Mo4SnS8 [F-43m, cubic] | DFT-r2SCAN | volume per atom 19 A^3/atom
monoclinic germanium phosphide | DFT-r2SCAN | volume per atom 23 A^3/atom; vs observed: volume 20.75 Å³/atom (90 K, diffraction)
AuRbS [C2/c, monoclinic] | r2SCAN+rVV10 | volume per atom 34 A^3/atom; vs observed: AuRbS (Cmcm): volume 29.63 Å³/atom (diffraction)
VCrN2 [P4/mmm, tetragonal] | DFT-r2SCAN | volume per atom 9 A^3/atom
PtCs2C2 [P-3m1, trigonal] | DFT-PBE | volume per atom 30 A^3/atom; vs observed: volume 28.71 Å³/atom (diffraction)
Ni5CeSb3 [Cmcm, orthorhombic] | DFT-r2SCAN | volume per atom 17 A^3/atom
MoMgCa2O6 [R3, rhombohedral] | DFT-r2SCAN | volume per atom 12 A^3/atom
A15 IrTi3 [Pm-3n, cubic] | DFT-r2SCAN | volume per atom 16 A^3/atom; vs observed: volume 15.71 Å³/atom (diffraction)
CeY2O5 [Cm] | DFT-r2SCAN | volume per atom 15 A^3/atom
Be2HCl3 [C2, monoclinic] | r2SCAN+rVV10 | volume per atom 18 A^3/atom
silver tetrachloroaluminate [P-42c, tetragonal] | DFT-HSE06 | volume per atom 32 A^3/atom
Au3AgI4 [C2/m, monoclinic] | r2SCAN+rVV10 | volume per atom 32 A^3/atom
W2NiLi2O8 [P-1, triclinic] | DFT-r2SCAN | volume per atom 10 A^3/atom; vs observed: volume 10.34 Å³/atom (diffraction)
TlAsS2 [P1, triclinic], spin polarisation off | r2SCAN+rVV10 | volume per atom 26 A^3/atom; vs observed: TlAsS2 (P21/c): volume 25.73 Å³/atom (diffraction)
Hg6Ag2Pt9Ba2 [R-3m, rhombohedral], spin polarisation off | DFT-r2SCAN | volume per atom 20 A^3/atom
aluminum molybdate [R-3c, rhombohedral] | r2SCAN+U | volume per atom 16 A^3/atom
WScB4 [Immm, orthorhombic] | DFT-PBE | volume per atom 9 A^3/atom
HgCuCsS2 [Cmme, orthorhombic] | r2SCAN+rVV10 | volume per atom 27 A^3/atom
zinc telluride [P6_422, hexagonal] | DFT-r2SCAN | volume per atom 26 A^3/atom; vs observed: ZnTe (F-43m): volume 28.22 Å³/atom (diffraction)
sodium hexafluorophosphate [Fm-3m, cubic] | DFT-PBE | volume per atom 16 A^3/atom; vs observed: volume 13.79 Å³/atom (diffraction)
SmTl3 [Pm-3m] | DFT-r2SCAN | volume per atom 27 A^3/atom; vs observed: volume 26.16 Å³/atom (diffraction)
Sr2As [I4/mmm, tetragonal] | DFT-r2SCAN | volume per atom 33 A^3/atom
Ni13Li6Si6O32 [P-1, triclinic] | r2SCAN+U | volume per atom 9 A^3/atom
RuMnBa2O6 [R-3m, rhombohedral] | DFT-r2SCAN | volume per atom 14 A^3/atom